Simulation summary

PET-OMat-S (machine-learned potential) gives Al<sub>2</sub>GaP<sub>2</sub>Sb [P3m1] (uniaxially strained by +3% along [0001]) a volume of 24.0 Å³/atom.
MACE-MPA-0 (machine-learned potential) predicts that AlInScN<sub>3</sub> [P3m1] has a bulk modulus of 205 GPa.
PBE+D3(BJ) gives SnGaSrH [P3m1] (under biaxial strain of +0.8% in the (0001) plane) an energy relative to the unstrained cell of 1.098 meV/atom and a mean in-plane stress, positive in tension of 0.951 GPa.
GFN1-xTB (tight binding) gives cubic boron arsenide [F-43m] (uniaxially strained by -1.5% along [110]) a volume of 12.9 Å³/atom. Measurements on unstrained BAs (F-43m) find a volume of 13.63 Å³/atom (diffraction).
r2SCAN meta-GGA gives fcc lithium metal (remark: doubtful) a resistivity at 300 K of 8.9 μΩ cm. Experiment gives Li (Im-3m) a resistivity of 8.47 μΩ cm (273 K).
r2SCAN meta-GGA predicts that L10 AuCu [P4/mmm] has a formation energy of -0.06 eV/atom. In the lab, it shows a formation enthalpy of -18 kJ/mol (at 320 K, by liquid tin solution calorimetry).
DFT (PBEsol) gives Al<sub>3</sub>Pt<sub>2</sub> [P-3m1] (P = 20 GPa) a resistivity times mean free path, ρλ (along c) of 26.09 10⁻¹⁶ Ω m².
DFT (PBEsol) predicts that LiBC [P63/mmc] (+1% uniaxial strain along [1-100], other dimensions held) has an energy relative to the unstrained cell of 1.431 meV/atom and a uniaxial stress, positive in tension of 6.371 GPa.
DFT (PBEsol) predicts that HfTi<sub>2</sub>C<sub>3</sub> [I4/mmm] has a resistivity times mean free path, ρλ (along c) of 31.30 10⁻¹⁶ Ω m², a Poisson's ratio (Hill average) of 0.207, a longitudinal speed of sound in a polycrystal of 7.926 km/s, a transverse speed of sound in a polycrystal of 4.819 km/s and an elastic Debye temperature of 718.2 K.
DFT (PBEsol) predicts that Cu<sub>3</sub>Al [P-6m2] has a resistivity at 300 K of 4.2 μΩ cm.
PET-OMAD-S (machine-learned potential) predicts that rock-salt BaS [Fm-3m] (+1% biaxial strain in the (001) plane) has a volume of 32.5 Å³/atom. In experiments on unstrained BaS (Fm-3m), the volume is 32.58 Å³/atom (diffraction).
HSE06@PBE gives AlInP<sub>2</sub> [P3m1] (under biaxial strain of -1.6% in the (0001) plane) a calculated smallest direct gap of 2.390 eV. In the lab, In0.5Al0.5P (zincblende random alloy, F-43m) shows a smallest direct gap of 2.6 eV (film, low-temperature optical absorption).